{"compound": "Mg3V9FeSi5", "space_group": "#189", "method": "GGA-PBE", "lattice parameter a [Å]": 6.617, "lattice constant c [Å]": 6.979}
{"compound": "cubic BiAlO3", "system": "at 8 GPa", "method": "GGA-PBEsol", "lattice parameter a [Å]": 3.709, "mass per unit volume [g/cm³]": 9.242, "average nearest-neighbor distance ⟨dNN⟩ [Å]": 2.008, "d_min(Bi–first shell) [Å]": 2.623, "largest Bi–ligand distance in the first coordination shell [Å]": 2.623, "ΔV/V0 [%]": -3.547, "measured": "BiAlO3 (perovskite, R3c) at ambient pressure: density = 8.201 g/cm³ (from unit-cell volume)"}
{"compound": "Co5Cu", "space_group": "P-3m1", "system": "+1.6% biaxial strain in the (0001) plane", "method": "MEAM (force field)", "energy difference ΔE with respect to the unstrained lattice [meV atom⁻¹]": 5.877, "avg. in-plane stress (+ = tension) [GPa]": 5.071}
{"compound": "C14 YOs2", "method": "AM05", "density of states within about 0.4 eV of the Fermi energy [states/eV per atom]": 0.934}
{"compound": "Al3AsSb2", "space_group": "#156", "system": "-2% biaxial strain in the (10-10) plane", "method": "PET-OMAD-S (machine-learned potential)", "remark": "without LO-TO splitting", "highest optical phonon frequency at Γ [cm-1]": 359}
{"compound": "cubic SrTiO3", "space_group": "Pm-3m", "method": "WC", "arithmetic mean of the Voigt and Reuss shear moduli [GPa]": 117.3, "isotropic Young's modulus in the Voigt–Reuss–Hill (VRH) scheme [GPa]": 290.8, "C11 [GPa]": 349.9, "C12 [GPa]": 103.8, "C44 [GPa]": 113.6, "measured": "shear modulus = 115 GPa, Young's modulus = 285 GPa, C11 = 318.1 GPa (cubic, single crystal), C12 = 100.64 GPa (cubic, single crystal, 298 K), C44 = 120.8 GPa (cubic perovskite, single crystal, 295 K, resonant ultrasound spectroscopy)"}
{"compound": "Mo2GeSi3", "space_group": "#38", "method": "LAK", "remark": "doubtful", "density of states within about 0.2 eV of the Fermi energy [states/eV per atom]": 0.066}
{"compound": "ThNi2P2", "space_group": "P4/nmm", "method": "LDA", "density of states within about 0.2 eV of the Fermi energy [states/eV per atom]": 0.457}
{"compound": "YAs3O8", "space_group": "#8", "method": "LAK", "orientationally averaged effective hole mass (harmonic average) [mₑ]": 2.338}
{"compound": "KLiNb2O6", "space_group": "R32", "method": "TPSS", "remark": "doubtful: it includes the strain energy of another functional's geometry", "heat of formation [eV/atom]": -2.50}
{"compound": "In5P2As3", "space_group": "R3m", "method": "HSEsol", "calculated band gap [eV]": 0.65, "measured": "In5P2As3 (alloy, F-43m): band gap = 0.79 eV (film, 77 K, photoluminescence)"}
{"compound": "AgInI2", "system": "two-dimensional crystal, +1.6% uniaxial strain along a shortest lattice vector", "method": "MACE-MPA-0 (machine-learned potential)", "energy difference ΔE with respect to the unstrained lattice [meV atom⁻¹]": 0.457, "σ2D (uniaxial, tensile positive) [N/m]": 0.169}
{"compound": "high quartz (SiO2)", "method": "rigid-ion Morse (force field)", "remark": "without LO-TO splitting", "highest optical phonon frequency at Γ [cm-1]": 1077, "measured": "SiO2 (rutile (stishovite), P42/mnm): highest zone-centre phonon = 967 cm⁻¹ (Raman scattering)"}
{"compound": "WSSe", "system": "sheet", "method": "LDA", "electron affinity (EA) [eV]": 3.87}
{"compound": "rhombohedral perovskite KNbO3", "method": "GGA-PBEsol", "εs": 46.1, "measured": "KNbO3 (perovskite, Amm2): static permittivity = 700 (298 K)"}
{"compound": "delta-WN", "system": "+1.5% uniaxial strain along [11-20], other dimensions held", "method": "MACE-MPA-0 (machine-learned potential)", "lowest optical-branch frequency at the BZ center (negative for an imaginary mode) [cm-1]": 447.4}